First-principles data

At the r2SCAN level, Ba2Pd2Zn (Immm) shows a shear modulus of 14 GPa and a Young's modulus of 36 GPa. At the r²SCAN+rVV10 level, MgZnSe2 (Pna2_1) shows a net moment of 0.00 μB/atom. At the HSE06 level, magnesium telluride (F-43m) shows a calculated least direct gap of 3.27 eV. In experiments on MgTe (F-43m), the band gap is 3.6 eV. According to r2SCAN, the Be8Se3S5 (110) surface (Cm) has a surface energy of 0.56 J/m2. According to r2SCAN, Bi2Mg4O9 (P-3c1) has a net moment of 0.00 μB/atom. According to r2SCAN, BiGaO4 (Cmmm) has an energy of formation of -1.35 eV/atom. According to r2SCAN, a neutral vacant O site (Va_O) in Rb3IrO5 (Cmcm) has a change of the net moment by a vacancy of 0.00 μB. At the r2SCAN level, the MoPd25Sn6 (111) surface (Pm-3m) (slab: large) shows an adsorption energy of H by r2SCAN of -0.68 eV, an adsorption energy of N by r2SCAN of -1.02 eV and an adsorption energy of H less that of N by r2SCAN of 0.34 eV. According to r²SCAN+rVV10, the (101) surface of TaTe2I2 (C2/m) (remark: perhaps lowered by a distortion) has a surface energy of 0.19 J/m2. According to r²SCAN+rVV10, the InGaAs2 (102) surface (P-42c) has a surface energy of 0.75 J/m2. According to PBEsol, Ti3Os4Ge (Im-3m) has an energy of formation of -0.54 eV/atom. According to r2SCAN, the (001) surface of Ag5Hg2In5(SO4)12 (P2) (remark: may be polar) has a surface energy of 0.44 J/m2. At the r2SCAN level, the (010) surface of Sc5Se6S2 (P21) shows a surface energy of 0.30 J/m2. According to r2SCAN, the Zr3CuBe5 (0001) surface (P-62m) has a surface energy of 2.15 J/m2. According to HSE06, nitric acid monohydrate (R3) has a calculated band gap of 5.75 eV. At the r2SCAN level, the TiV47Ga15BC16 (01-1) surface (P1) shows a surface energy of 2.51 J/m2.